triclinic SrMg2(AsO4)2 [P-1, #2] / r2SCAN / bulk modulus under hydrostatic loading: 56.5 GPa
tetragonal Zn2GeS4 [I-42m, #121] / r2SCAN / bulk modulus under hydrostatic loading: 47.1 GPa
monoclinic Y5BiP6 [C2/m, #12] / r2SCAN / bulk modulus under hydrostatic loading: 88.2 GPa
monoclinic RhO(SO4) [C2/c, #15] / r2SCAN / bulk modulus under hydrostatic loading: 77.2 GPa
orthorhombic CaBi2(O2)(PO4)2 [Fdd2, #43] / r2SCAN / bulk modulus under hydrostatic loading: 77.8 GPa
rhombohedral RhPt2Au [R-3m, #166] / r2SCAN / bulk modulus under hydrostatic loading: 210 GPa
trigonal AgPt2O6 [P-31m, #162] / r2SCAN / bulk modulus under hydrostatic loading: 109 GPa
orthorhombic Ag2S (silver(I) sulfide) [Cmcm, #63] / r2SCAN / bulk modulus under hydrostatic loading: 24.6 GPa
cubic V23C6 [Fm-3m, #225] / r2SCAN / bulk modulus under hydrostatic loading: 240 GPa
monoclinic LaY3Ru [Cm, #8] / r2SCAN / bulk modulus under hydrostatic loading: 35.5 GPa
monoclinic ZrTiO4 (zirconium titanate) [P2/c, #13] / r2SCAN / bulk modulus under hydrostatic loading: 188 GPa [lab value: ZrTiO4 (columbite-type (alpha-PbO2), disordered cations, Pbcn): bulk modulus = 144 GPa (ceramic, 300 K, high-pressure x-ray diffraction)]
orthorhombic YAlSe3 [Ama2, #40] / r²SCAN+rVV10 / bulk modulus under hydrostatic loading: 18.9 GPa
wolframite-type scandium tantalate [P2/c, #13] / r2SCAN / bulk modulus under hydrostatic loading: 189 GPa
tetragonal Ba2IrPt3Ge4 [P-4m2, #115] / r2SCAN / bulk modulus under hydrostatic loading: 82.5 GPa
TiPd12Au3 [P4/mmm] / r2SCAN / bulk modulus under hydrostatic loading: 179 GPa
ZrAs2O7 [C2/c] / r2SCAN / bulk modulus under hydrostatic loading: 76.0 GPa